First-principles data

Task: estimate the PBE result for a neutral Zr-on-Cd antisite (site 2 of 2) in Cd2HfZrO6 in R3 (30-atom cell, from the pure elements).
Answer: ΔE_f -3.3 eV

Q: What does rVV10 give for a (0001) slab of tantalum germanide (TaGe2) in #180 (6.7 Å thick film)?
A: The density of electronic states g(E) within roughly 0.2 eV on either side of the Fermi level is 0.678 states/eV per atom.

Q: What does MS2 give for a (001) slab of B1 OZn (4.3 Å thick film)?
A: The CBM depth below vacuum is 4.4 eV.
As measured, OZn (P63mc) has an electron affinity of 4.5 eV.

Task: estimate the optB88-vdW result for the (10-10) surface of ZrTa2C3 in P-3m1 (11.0 Å film) (remark: doubtful: it includes the strain energy of another functional's geometry).
Answer: surface energy γ 3.9 J/m²

Task: estimate the PBE result for cadmium lead oxide (Cd2PbO4) in #139.
Answer: cell volume per atom 15 Å³/atom

Q: What does r²SCAN give for a (11-20) slab of AsSbSrZn2 in #156 (8.7 Å thick film)?
A: The VBM depth below vacuum is 4.0 eV.

Q: What does r²SCAN give for C substituting for N (site 2 of 2) in Ga2AlN3 in Immm (16.7% C)?
A: The unit-cell edge length a is 2.934 Å, the cell length b is 4.235 Å, the cell parameter along the c axis is 8.926 Å, the average bond length at the dopant site (6 nearest neighbors) is 2.101 Å and the volumetric strain based on volume per atom is 2.307 %.

Q: What does PBEsol give for silver-site cadmium in Co-Ag-Al compound CoAgAl in #156 (substituted fraction x = 1/9)?
A: The substitution energy is -0.1 eV.

Q: What does RPBE give for magnesium mercury telluride (MgHg3Te4) in #215?
A: The excess enthalpy over a mechanical mixture of F-43m MgTe and F-43m HgTe is -0.061 meV atom⁻¹.

Q: What does PBEsol give for tantalum titanium silicide (TaTiSi2) in #26?
A: The unit-cell edge length a is 3.688 Å, the cell length b is 4.976 Å, the cell parameter along the c axis is 6.420 Å, the density ρ is 8.034 g/cc, the mean NN distance is 2.475 Å and the shortest interatomic distance is 2.391 Å.

Task: estimate the PBEsol result for the (10-10) surface of wurtzite BP in P63mc (5.5 Å film).
Answer: VBM depth below vacuum 5.4 eV

Task: estimate the PBEsol result for a (100) slab of zirconium titanium silicide (ZrTiSi2) in #31 (3.7 Å thick film).
Answer: work function φ 4.1 eV

Q: What does MACE-MPA-0 (machine-learned potential) give for neutral antisite carbon on the nitrogen sublattice in CCr2NW2 in #99 (supercell size: 24 atoms, reference: pure elements)?
A: The ΔE_f is 0.2 eV.

Task: estimate the AM05 result for tantalum vanadium nitride (Ta2VN3) in #174.
Answer: density of electronic states g(E) within roughly 0.4 eV on either side of the Fermi level 0.283 states/eV per atom

Q: What does PBEsol give for lead titanium niobium oxide (Pb2TiNbO6) in #123?
A: The unit-cell edge length a is 3.984 Å and the cell parameter along the c axis is 7.962 Å.

Task: estimate the LDA result for a (110) slab of galena (PbS) in #225 (14.6 Å thick film).
Answer: calculated energy band gap 0.0 eV
Measurements on bulk PbS (NaCl type, Fm-3m) find a band gap of 0.42 eV.

Q: What does LDA give for a 2D form of S4Se2Sn3 in #8 (1 layer thick) (remark: doubtful)?
A: The VBM depth below vacuum is 6.2 eV.

Task: estimate the LDA result for a (100) slab of CSi5 in #119 (5.4 Å film with H-terminated surfaces).
Answer: VBM depth below vacuum 4.1 eV

Task: estimate the PW91 result for the (110) surface of AgSe in F-43m (6.3 Å film).
Answer: calculated energy band gap 0.0 eV

Q: What does PET-OMat-S (machine-learned potential) give for a neutral germanium vacancy defect in CoGeNi3Si3 in #6 (supercell size: 32 atoms, reference: pure elements)?
A: The ΔE_f is 1.7 eV.

Task: estimate the PBEsol result for a neutral germanium self-interstitial in Br6CsGe2Rb in #6 (30-atom simulation cell).
Answer: largest displacement magnitude among host-lattice atoms 1.392 Å

Q: What does SCAN give for titanium at a substitutional site in Cr in #229 (substituted fraction x = 1/32) (remark: doubtful)?
A: The density of electronic states g(E) within roughly 0.4 eV on either side of the Fermi level is 0.625 states/eV per atom.

Q: What does MACE-MPA-0+D3(BJ) (machine-learned potential) give for AlScO3 in P3m1?
A: The cell volume per atom is 11 Å³/atom.
In experiments on AlScO3 (Pnma), the volume is 9.30 Å³/atom (293 K, diffraction).

Q: What does HSE06 give for V substituting for Cr in a sheet of GeCrTe3 (25% V)?
A: The calculated occupied-unoccupied gap is 1.014 eV, the cell spin magnetic moment is 11 μ_B and the maximum site-projected spin moment is 3.439 μ_B.

Task: estimate the LDA result for a (001) slab of strontium nickel oxide (SrNiO2) in #63 (7.4 Å thick film).
Answer: CBM depth below vacuum 3.1 eV

Q: What does PET-OMAD-S+D3(BJ) (machine-learned potential) give for a (11-20) slab of Al2PSb in #160 (6.2 Å thick film)?
A: The surface energy γ is 1.0 J/m².

Q: What does PBE give for the (001) surface of orthorhombic TiNiSi in Pnma (14.1 Å film)?
A: The surface energy γ is 2.6 J/m².

Q: What does PBE give for a (100) slab of Al2As2GaP in #44 (7.9 Å thick film) (remark: doubtful: it includes the strain energy of another functional's geometry)?
A: The surface energy γ is 0.7 J/m².

Task: estimate the PW91 result for a neutral Si vacancy (site 2 of 4) in ZrTiSi4 in Amm2 (30-atom cell).
Answer: density of electronic states g(E) within roughly 0.4 eV on either side of the Fermi level 0.295 states/eV per atom

Task: estimate the PBEsol result for a neutral Hf-on-Ti antisite in Hf3Ti2Ga3 in P63/mcm (32-atom cell).
Answer: mean radial displacement of the defect's first coordination shell (positive outward) 0.051 Å and largest displacement magnitude among host-lattice atoms 0.058 Å

Task: estimate the PBE+D3(BJ) result for a 2D form of GeSe4Sn in #10 (4 layers thick).
Answer: mean NN distance 2.616 Å, out-of-plane distance between the outermost atoms 20.96 Å and average interlayer spacing 5.939 Å

Task: estimate the PBE result for a (11-20) slab of rubidium palladium carbide (Rb2PdC2) in #164 (8.0 Å thick film).
Answer: CBM depth below vacuum 1.3 eV